DFT results

formula  space group  case  functional  calculated band gap [eV]  expt.
MoPt₃Ni  C2/c, monoclinic  -  vdW-DF-cx  0.00  -
NiCu₄Ag₂In₂  C2/m, monoclinic  same cell size and shape as AuCu₄Ag₂In₂  PBEsol  0.00  -
Pt₂CuAl₄  C2/m, monoclinic  same cell size and shape as Ni₂CuAl₄  HSEsol  0.00  -
Ta₆PdPt  Pm3̄, cubic  uniaxial strain ε = -0.8% along [111]  PBEsol+DMFT  0.00  -
Sr4PdCuZn2  P-6  -  r2SCAN  0.00  -
TiTa₂Mo₅  I4/mmm, tetragonal  uniaxial strain ε = -0.8% along [110]  LDA  0.00  -
ditantalum pentoxide (Ta₂O₅)  C2/m, monoclinic  +2.4% strain along [001], no Poisson relaxation  evGW@r2SCAN  6.02  unstrained Ta2O5 (phase not stated): band gap = 4.0 eV (approximate)
InAg₂Sb  P2₁/m, monoclinic  -  HSE06  0.00  -
Ca₂HfTiO₆  I4/m, tetragonal  -  GW (G0W0@r2SCAN)  4.92  -
Ba₃SrMn₂O₆  C2, monoclinic  -  PBEsol  0.00  -
YB6  Pm-3m  +2% biaxial strain in the (110) plane  HSE12s  0.00  -
Pd₂As  Cmc2₁, orthorhombic  -3.6% biaxial (001) strain at constant perpendicular cell length  r2SCAN+rVV10  0.00  unstrained Pd2As (Fe2P type (C22), P-62m): band gap = 0 eV (a metal, no gap)
Al3VO7  R3m  on the lattice of Ga3VO7  r2SCAN50  8.30  -
Rb3AlF6  I4/mmm  -  GW (G0W0@HSE06)  9.81  -
Re2GaC  P63/mmc  -  rSCAN  0.00  -
Bi₂Se₂Te  R3m, rhombohedral  (0001) in-plane biaxial strain of +1%  MGGAC  0.93  unstrained Bi2Se2Te (alloy, R-3m): band gap = 0.25 eV (ARPES at 10-80 K)
Mg₂MnIBr₅  Cm, monoclinic  opposite spins on successive (110) layers  vdW-DF2  2.01  -
Sc₂In₂AlN₅  R3m, rhombohedral  -  PBEsol  0.92  -
In₂GaP₃  P4̄m2, tetragonal  -  LDA  0.59  -
Na₃Tl₃Ga₂N₆  P6̄, hexagonal  same cell size and shape as Na₃In₃Ga₂N₆  LDA  0.00  -
PtIn₂  I4/mcm, tetragonal  -  HSE06  0.00  -
AgLi2IrH6  P-3m1  +1% biaxial strain in the (0001) plane, other dimensions held  HSEsol  3.01  -
ScTi₄In₅  P4/mmm, tetragonal  -  PBEsol  0.00  -
YBiIn₂O₆  P6̄m2, hexagonal  -  HSE06  2.22  -